DFT results

crystal & symmetry & case & theory & result & experimental value \\
\hline
ScSbLa$_{2}$O$_{6}$ & No. 146 & - & MACE-MPA-0 (machine-learned potential) & volume 15.2 Å³ per atom & - \\
Ge$_{4}$Sn$_{4}$S$_{2}$Te$_{5}$Se & No. 10 & +1.5% isotropic strain within the (001) plane & SOGGA & energy relative to the unstrained cell 2.717 meV/atom; mean in-plane stress, positive in tension 1.188 GPa & - \\
Nb15Co & Cmmm & -1.6% uniaxial strain along [010] & DFT-PBEsol & volume 17.0 Å³ per atom & - \\
1T-TiTe2 & P-3m1 & -1% uniaxial strain along [11-20] & rVV10 & volume 27.8 Å³ per atom & unstrained TiTe2 (P-3m1): volume = 26.76 Å³/atom (diffraction) \\